Calculated properties

| compound | space group | case | measured | method | volume [Å3/atom] |
|---|---|---|---|---|---|
| cubic perovskite BaZrO₃ | - | under 6 GPa pressure | BaZrO3 (Pm-3m) at ambient pressure: volume 14.73 Å³/atom (diffraction) | rigid-ion Morse (force field) | 14.3 |
| trigonal Sn₂C₃Si₃ | P3m1, no. 156 | - | - | PET-OMAD-S (machine-learned potential) | 16.9 |
| CoAgGa | P3m1 | spins ferromagnetic | - | rSCAN | 14.6 |
| tetragonal VPd₃ | I4/mmm, no. 139 | - | - | DFT (PBE) | 14.7 |
| monoclinic In₃P₂As | Cm, no. 8 | - | - | DFT (PBEsol) | 26.3 |
| monoclinic YSc₂In₃N₆ | C2/m, no. 12 | uniaxially strained by +1.6% along [010] | - | DFT (PBEsol) | 12.5 |
| tetragonal PbSnO₃ | I4/m, no. 87 | - | PbSnO3 (Fd-3m): volume 15.39 Å³/atom (diffraction) | DFT (PBE) | 18.0 |
| Cu5Ni2Pt | Pm | at 6 GPa | - | DFT (PBEsol) | 11.3 |